OTl2 [R-3m, no. 166] was studied in vdW-DF3-opt2, where its formation energy per atom equals -0.7 eV/atom. Experiment gives OTl2 (R-3m) a formation enthalpy of -178.7 kJ/mol (298 K). Nb2O6Ta [P42/mnm, no. 136] was studied in HSE06 with spin-orbit coupling where it matters, over all directions (remark: without spin-orbit coupling), where its average electron effective mass equals 0.90 m_0. Within r²SCAN+rVV10, Ge7Sn24Te32V [R3m, no. 160] is found to have a modulus of rigidity of 23 GPa and a Young's modulus of 58 GPa. Within r²SCAN+rVV10, Al2GeTe [P-3m1, no. 164] is found to have a ρ of 3.84 g/cm^3, an E_compound − E_competing phases of 112 meV per atom and a cohesion energy of 3.65 eV/atom. Within r2SCAN meta-GGA, a neutral O vacancy in CaGe(BO3)2 [R-3] is found to have a change in net spin moment caused by a single vacancy of 0.00 μ_B. Within r2SCAN meta-GGA, MgO2Sr [P4/mmm, no. 123] is found to have a ρ of 4.28 g/cm^3, an E_compound − E_competing phases of 395 meV per atom and a cohesion energy of 4.88 eV/atom. L21 InPd2Tm(110) surface was studied in the study of adsorption in HSE06 (starting from r²SCAN's structures), where its HSE06-calculated hydrogen adsorption energy ΔE_H equals -0.42 eV, its HSE06-calculated sulfur adsorption energy ΔE_S equals -2.036 eV and its HSE06 adsorption energy difference ΔE_H* − ΔE_S* equals 1.62 eV. Ga4GeSb2Te [I-42m, no. 121] was studied in HSE06 with spin-orbit coupling where it matters, averaged at 300 K, over all directions, where its HSE06 mean hole effective mass mh* equals 0.28 m_0. B20 GeMn(110) surface (slab: large) was studied in learned potential, on a structure that it relaxed and DFT didn't, where its N adsorption energy from a machine-learned potential (geometry optimized with that potential, not DFT) equals -0.20 eV, its O adsorption energy from a machine-learned potential (geometry optimized with that potential, not DFT) equals -0.22 eV and its adsorption energy of N relative to that of O from a machine-learned potential, on a structure relaxed with that potential rather than DFT equals 0.014 eV. Substitutional N on the Se site (N_{Se}) in Mg4SSe3 [R3m, no. 160] was studied in the study of a defect (r²SCAN+rVV10, against HSE06's band edges, with one trapped carrier's self-interaction removed), where its defect formation energy E_f (EF at midgap, most favorable chemical potentials) equals 1.33 eV. AlCaGe2 [P-3m1, no. 164] was studied in r2SCAN meta-GGA, where its formation energy per atom equals -0.5 eV/atom. O4TiW [P2/m, no. 10] was studied in r²SCAN+U, where its modulus of rigidity equals 100 GPa and its Young's modulus equals 264 GPa. Mg5O6Zn(10-1) surface [C2/m, no. 12] was studied in G0W0 from r²SCAN, with the vacuum from r²SCAN, where its electron affinity χ of the lowest-energy surface from G_0W_0 equals 0.11 eV. Within r2SCAN meta-GGA, Al9Ir2La(210) surface [I41/amd, no. 141] is found to have an E_surf of 1.2 J/m². Within r2SCAN meta-GGA, CuPt2Tm(211) surface [P4/mmm, no. 123] is found to have an E_surf of 1.7 J/m². MoS2 [P-6m2, no. 187] was studied in rev-vdW-DF2, where its ρ equals 4.93 g/cm^3 and its E_compound − E_competing phases equals -288 meV per atom. Measurements on MoS2 (hexagonal, molybdenite, P63/mmc) find a density of 5.06 g/cm³ (288 K). AuScSi [P-6m2, no. 187] was studied in r2SCAN meta-GGA, where its V/N equals 18 Å³ per atom. Measurements on it find a volume of 17.42 Å³/atom (diffraction). Within r2SCAN meta-GGA, N3Ti4Zn [P63/mcm, no. 193] is found to have a formation energy per atom of -1.6 eV/atom. Within r2SCAN meta-GGA, Ga15Ir24La8Mn(111) surface [Cmm2, no. 35] is found to have an E_surf of 1.7 J/m². Within r2SCAN meta-GGA, a dilute Cd solute in Mo3Si4 [I4/mmm] is found to have a solution energy of Cd of 2.38 eV, a dissolution energy of cadmium at saturation of 2.38 eV and a change in crystal volume on incorporating a single cadmium impurity of 7.4 Å^3. Within r2SCAN meta-GGA, Ge2MgSc2 [P4/mbm, no. 127] is found to have a formation energy per atom of -0.8 eV/atom. The (010) surface of BiSc3Te2 [Cmcm] was studied in DFT (PBEsol), where its E_surf equals 0.8 J/m². Within r²SCAN+rVV10, ClLa4Ru2 [R-3m, no. 166] is found to have a bulk modulus B of 39 GPa. Substitutional Sn on the vanadium site (Sn_{V}) in O9V2Zn4 [P21, no. 4] was studied in the study of a defect (r²SCAN, against HSE06's band edges, with one trapped carrier's self-interaction removed), where its defect formation energy E_f (EF at midgap, most favorable chemical potentials) equals 1.53 eV.